Simulation summary

| Crystal | Symmetry | System | Theory | V/N [Å3/atom] | experimental value |
|---|---|---|---|---|---|
| Cd4SnSiO8 | I-4 | +1.5% uniaxial strain along [001] | PBE | 15.2 | - |
| RuVO₄ | P2₁/c | - | PBEsol | 9.1 | - |
| SnWO₅ | Pmc2₁ | +2% uniaxial deformation along [001] | r²SCAN+SOC | 16.0 | - |
| klockmannite cupric selenide | P6₃/mmc | - | PBEsol | 19.5 | volume = 19.31 Å³/atom (diffraction) |
| Rb₂TaNbS₆ | Fm-3m | - | PET-MAD-S 1.6+D3(BJ) (machine-learned potential) | 22.9 | - |
| fcc iridium | Fm-3m | - | PET-OMAD-S (machine-learned potential) | 14.0 | volume = 14.15 Å³/atom (diffraction) |
| cubic CsPbCl3 | Pm-3m | - | PET-OMat-S (machine-learned potential) | 37.7 | volume = 35.22 Å³/atom (diffraction) |
| In2AlGaO6 | R3 | at 12 GPa | MACE-MPA-0 (machine-learned potential) | 10.3 | - |
| MnPO₃ | C2/m | - | rev-vdW-DF2 | 11.8 | - |
| GeSi₂N₄ | Cc | -0.8% uniaxial deformation along [010] | PBE | 10.3 | - |
| ScFe₂BiO₆ | R3 | - | PBEsol | 10.9 | - |
| LiPdCd₂ | Fm-3m | pressure: 5 GPa | PBEsol | 15.8 | - |
| B1 sodium iodide | - | - | MACE-MPA-0 (machine-learned potential) | 34.9 | volume = 33.90 Å³/atom (diffraction) |
| paraelectric lithium metaniobate | - | pressure: 8 GPa | PBE | 10.5 | LiNbO3 (R-3c) at ambient pressure: volume = 10.29 Å³/atom (diffraction) |
| CsKHfF₆ | P3m1 | -1.2% (0001) biaxial strain | PET-OMat-S (machine-learned potential) | 18.9 | - |
| SiZrO₄ | I-4m2 | - | PET-OMat-S (machine-learned potential) | 11.7 | SiZrO4 (I41/amd): volume = 10.86 Å³/atom (diffraction) |